Relaxed structures from a DFT study of interstitial Ar in BN (F-43m)

They can include metastable forms and reference structures, such as a clean host or a free molecule. Learned potentials proposed many of the starting structures, and made any amorphous part.

A periodic cell (ArB64N64, charge +4), relaxed in DD-RSH-CAM with forces of up to 0.15 eV/Å left:
129
Lattice="-7.2194 0 7.2194 0 7.2194 7.2194 -7.2194 7.2194 0" pbc="T T T"
B -0.067 0.048 0.042
B -1.813 0.005 1.819
B -0.032 1.803 1.805
B -5.402 3.596 1.806
B -7.201 5.413 1.819
B -5.379 7.214 1.835
N -2.703 2.706 2.704
N -4.498 4.507 2.704
N -6.302 6.316 2.702
N -8.114 8.121 2.7
B -7.203 3.61 3.608
B -3.64 3.57 3.568
B -0.057 3.556 3.552
B -9.001 5.415 3.609
B -5.417 5.406 3.607
B -10.803 7.228 3.598
B -7.207 7.211 3.612
B -9.03 9.006 3.6
B -5.384 8.992 3.609
N -4.498 2.707 4.504
N -6.306 4.509 4.506
N -2.687 4.538 4.537
N -8.106 6.315 4.506
N -4.516 6.319 4.504
N -9.913 8.118 4.504
N -6.303 8.12 4.505
N -8.122 9.915 4.511
B -5.302 0.119 5.414
B -7.202 1.821 5.412
B -9.001 3.61 5.414
B -5.417 3.608 5.405
B -10.783 5.414 5.413
B -7.207 5.413 5.412
B -3.715 5.414 5.414
B -1.663 5.406 5.406
B -9 7.215 5.41
B -5.417 7.219 5.418
B -10.807 9.022 5.399
B -7.2 9.003 5.411
B -9.07 10.689 5.452
N -6.303 2.705 6.313
N -8.105 4.509 6.313
N -4.516 4.506 6.316
N -9.9 6.317 6.315
N -6.306 6.316 6.313
N -2.69 6.286 6.285
N -8.102 8.121 6.312
N -4.499 8.119 6.316
N -11.668 8.165 6.33
N -9.949 9.88 6.322
N -6.302 9.938 6.291
N -8.345 11.653 6.386
B -9.032 1.82 7.225
B -5.382 1.836 7.212
B -10.799 3.598 7.228
B -7.208 3.613 7.212
B -8.999 5.41 7.214
B -5.417 5.42 7.218
B -10.768 7.227 7.227
B -7.202 7.216 7.215
B -9.001 9.007 7.223
B -5.402 9.019 7.229
B -10.831 10.821 7.223
B -7.203 10.815 7.228
B -12.512 5.418 7.338
B -3.642 7.257 7.256
B -9.072 12.592 7.349
N -8.114 2.702 8.118
N -9.91 4.506 8.117
N -6.303 4.509 8.117
N -8.102 6.315 8.118
N -4.5 6.319 8.117
N -13.487 8.132 8.13
N -9.892 8.126 8.125
N -6.304 8.122 8.119
N -2.705 8.118 8.117
N -11.713 9.927 8.119
N -8.101 9.928 8.115
N -4.503 9.926 8.117
N -6.302 11.752 8.104
N -8.124 13.531 8.126
N -11.663 6.33 8.166
N -9.95 11.723 8.161
B -9.029 3.601 9.006
B -5.387 3.61 8.991
B -10.804 5.402 9.024
B -7.201 5.412 9.002
B -9 7.222 9.008
B -5.404 7.231 9.018
B -10.802 9.022 9.021
B -7.199 9.021 9.023
B -3.612 9.023 9.022
B -9.002 10.821 9.036
B -10.809 12.641 9.022
N -8.121 4.514 9.912
N -9.946 6.323 9.882
N -6.303 6.296 9.934
N -11.711 8.12 9.925
N -8.1 8.115 9.928
N -4.503 8.119 9.924
N -13.501 9.904 9.903
N -9.895 9.919 9.918
N -6.305 9.923 9.921
N -11.673 11.718 9.882
N -8.104 11.731 9.921
N -9.915 13.538 9.925
B -5.298 5.416 10.707
B -9.065 5.455 10.69
B -10.829 7.224 10.821
B -7.201 7.226 10.817
B -9.001 9.036 10.821
B -5.403 9.026 10.814
B -10.77 10.818 10.817
N -13.305 11.468 11.458
N -8.33 6.38 11.659
N -6.304 8.108 11.746
N -9.945 8.159 11.722
N -11.668 9.88 11.715
N -8.103 9.925 11.728
N -9.902 11.729 11.726
N -11.711 13.534 11.736
B -9.067 7.349 12.591
B -10.805 9.021 12.64
B -12.509 10.705 12.631
Ar -13.793 12.604 12.65
N -8.123 8.13 13.528
N -9.912 9.926 13.536
N -11.7 11.733 13.535
N -13.299 13.828 13.815

A periodic cell (ArB64N64, charge +1, net moment 1 μB), relaxed in DD-RSH-CAM:
129
Lattice="-7.2194 0 7.2194 0 7.2194 7.2194 -7.2194 7.2194 0" pbc="T T T"
B -1.822 1.809 0.013
B -3.603 3.605 0.009
B -0.018 0.068 0.075
B -1.821 0.006 1.816
B -0.011 1.805 1.811
B -1.821 3.603 1.805
B -7.232 5.424 1.812
B -3.607 5.414 1.821
B -5.414 7.235 1.834
N -2.727 2.704 2.708
N -4.531 4.51 2.704
N -6.326 6.323 2.709
N -8.135 8.122 2.71
B -0.013 3.543 3.549
B -1.822 1.799 3.609
B -7.226 3.61 3.615
B -3.648 3.597 3.605
B -9.024 5.416 3.612
B -5.432 5.413 3.613
B -1.894 5.413 3.554
B -10.822 7.222 3.612
B -7.232 7.22 3.614
B -3.629 7.221 3.614
B -5.413 9 3.599
N -4.533 2.7 4.514
N -6.328 4.511 4.515
N -2.765 4.501 4.504
N -8.127 6.318 4.514
N -4.533 6.319 4.512
N -9.931 8.124 4.513
N -6.326 8.122 4.51
N -8.139 9.922 4.512
B -0.81 5.336 5.342
B -7.232 1.806 5.43
B -3.607 1.815 5.42
B -1.893 3.549 5.418
B -9.024 3.607 5.422
B -5.432 3.607 5.42
B -10.804 5.415 5.42
B -7.229 5.414 5.42
B -3.656 5.415 5.421
B -9.025 7.222 5.418
B -5.432 7.22 5.42
B -1.892 7.275 5.424
B -7.233 9.021 5.409
B -3.604 9.011 5.42
B -12.549 7.339 5.475
N -6.326 2.705 6.326
N -8.128 4.511 6.322
N -4.533 4.509 6.324
N -9.919 6.322 6.326
N -6.329 6.317 6.32
N -2.761 6.329 6.332
N -8.125 8.124 6.318
N -4.531 8.127 6.321
N -11.68 8.177 6.34
N -9.961 9.904 6.32
N -6.324 9.94 6.291
N -8.34 11.658 6.404
B -5.414 1.828 7.242
B -7.231 3.608 7.227
B -3.63 3.608 7.227
B -9.025 5.412 7.228
B -5.432 5.415 7.227
B -10.796 7.235 7.24
B -7.227 7.218 7.225
B -3.646 7.229 7.236
B -9.025 9.022 7.222
B -5.425 9.027 7.226
B -7.238 10.832 7.22
B -1.892 5.42 7.282
B -12.548 5.468 7.345
N -8.136 2.706 8.125
N -9.931 4.509 8.128
N -6.326 4.506 8.126
N -8.125 6.314 8.129
N -4.531 6.318 8.131
N -9.912 8.128 8.132
N -6.327 8.123 8.126
N -2.727 8.124 8.128
N -11.731 9.926 8.125
N -8.12 9.93 8.12
N -4.526 9.93 8.122
N -9.958 11.733 8.146
N -6.325 11.758 8.11
N -8.139 13.54 8.127
N -11.679 6.335 8.181
N -13.546 8.162 8.165
B -5.413 3.593 9.006
B -7.232 5.404 9.028
B -3.605 5.414 9.017
B -9.025 7.217 9.028
B -5.426 7.219 9.033
B -10.823 9.023 9.029
B -7.224 9.023 9.03
B -3.626 9.023 9.03
B -9.025 10.831 9.03
B -5.426 10.828 9.027
N -8.139 4.509 9.925
N -9.96 6.316 9.907
N -6.324 6.289 9.945
N -11.731 8.121 9.93
N -8.12 8.117 9.935
N -4.526 8.117 9.934
N -13.544 9.886 9.889
N -9.911 9.919 9.922
N -6.328 9.924 9.928
N -11.676 11.712 9.871
N -8.125 11.733 9.926
N -9.93 13.538 9.927
B -12.544 12.576 10.715
B -7.24 7.214 10.838
B -9.025 9.025 10.838
B -5.427 9.019 10.834
B -10.794 10.811 10.819
N -13.318 11.456 11.458
N -8.34 6.398 11.662
N -9.958 8.142 11.737
N -11.676 9.866 11.718
N -8.124 9.922 11.736
N -9.919 11.726 11.729
N -11.706 13.535 11.735
N -6.326 8.106 11.762
B -12.544 10.707 12.581
Ar -13.667 12.634 12.645
N -8.139 8.123 13.543
N -9.93 9.923 13.541
N -11.704 11.73 13.539
N -13.334 13.809 13.813

A periodic cell (ArB64N64, charge -1, net moment 1 μB), relaxed in r2SCAN:
129
Lattice="-7.2194 0 7.2194 0 7.2194 7.2194 -7.2194 7.2194 0" pbc="T T T"
B -1.812 0.001 1.813
B -5.429 3.618 1.813
B -1.812 3.617 1.817
B -3.637 1.793 1.851
N -2.719 2.711 2.718
N -4.512 4.526 2.696
N -6.316 6.334 2.679
N -8.124 8.138 2.696
B -3.615 0.011 3.612
B -5.419 1.816 3.612
B -1.808 1.812 3.609
B -3.618 3.622 3.609
B -0.005 3.615 3.614
B -5.41 5.432 3.599
B -1.815 5.425 3.614
B -7.218 7.24 3.599
B -3.627 7.226 3.611
B -5.424 9.022 3.611
N -6.279 4.497 4.433
N -8.153 6.371 4.432
N -4.518 2.718 4.508
N -2.716 4.522 4.511
N -4.524 6.323 4.505
N -9.932 8.132 4.508
N -6.327 8.125 4.505
N -8.128 9.934 4.511
B -7.551 5.098 5.103
B -5.418 0.012 5.411
B -3.615 1.815 5.406
B -5.426 3.644 5.395
B -1.813 3.617 5.409
B -3.631 5.428 5.41
B -9.005 7.224 5.395
B -5.47 7.18 5.445
B -1.828 7.237 5.411
B -3.7 8.95 5.448
B -7.222 9.019 5.41
B -5.413 10.822 5.411
Ar -9.116 3.535 6.072
N -6.34 2.757 6.3
N -4.526 4.532 6.309
N -9.893 6.31 6.3
N -2.724 6.328 6.314
N -11.737 8.132 6.305
N -8.118 8.124 6.309
N -4.588 8.061 6.318
N -9.934 9.935 6.306
N -6.321 9.925 6.314
N -8.128 11.741 6.308
N -6.236 6.414 6.414
N -7.766 4.884 6.567
N -3.119 9.53 6.65
B -7.23 0.028 7.202
B -5.432 1.829 7.203
B -3.629 3.625 7.202
B -12.622 5.42 7.202
B -1.816 5.43 7.205
B -5.426 5.468 7.227
B -10.821 7.218 7.203
B -7.182 7.223 7.227
B -3.648 7.198 7.24
B -9.025 9.021 7.202
B -5.452 9.001 7.24
B -7.22 10.834 7.205
B -7.135 3.735 7.268
B -8.915 5.515 7.269
B -1.895 8.924 7.317
B -3.725 10.755 7.318
N -8.143 2.721 8.139
N -9.929 4.507 8.139
N -11.726 6.322 8.102
N -13.547 8.143 8.101
N -9.933 8.124 8.105
N -11.745 9.936 8.104
N -8.126 9.928 8.098
N -9.941 11.743 8.098
N -6.31 11.745 8.094
N -8.125 13.559 8.094
N -6.263 4.533 8.201
N -4.512 6.318 8.151
N -8.117 6.387 8.201
N -6.332 8.138 8.151
N -2.731 8.056 8.203
N -4.594 9.918 8.203
B -7.233 1.826 9.02
B -10.824 5.417 9.02
B -3.626 5.426 9.012
B -12.638 7.232 9.007
B -9.028 7.238 9.041
B -5.423 7.226 9.041
B -10.843 9.026 8.995
B -7.224 9.024 9.012
B -12.631 10.842 9.041
B -9.031 10.839 8.974
B -7.208 12.661 8.974
B -7.211 5.438 9.061
N -8.111 11.758 9.819
N -8.126 4.524 9.942
N -9.938 6.328 9.931
N -11.74 8.129 9.911
N -8.136 8.118 9.912
N -13.541 9.931 9.931
N -9.944 9.926 9.878
N -6.293 9.921 9.874
N -11.751 11.733 9.912
N -9.949 13.576 9.874
N -6.317 6.333 9.955
N -4.528 8.122 9.955
B -7.13 10.82 10.708
B -9.049 12.739 10.708
B -5.417 5.418 10.836
B -7.232 7.233 10.836
B -9.034 9.012 10.768
B -10.858 10.835 10.768
N -8.043 9.883 11.49
N -9.987 11.826 11.489
N -8.133 6.33 11.735
N -9.941 8.136 11.73
N -6.328 8.139 11.735
N -11.733 9.928 11.73
N -13.539 11.736 11.735
N -11.73 13.541 11.736
B -8.66 11.209 11.795
B -7.225 5.425 12.631
B -7.24 9.069 12.605
B -10.8 12.629 12.605
N -8.162 8.156 13.526
N -11.713 11.707 13.526
N -13.539 13.549 13.524
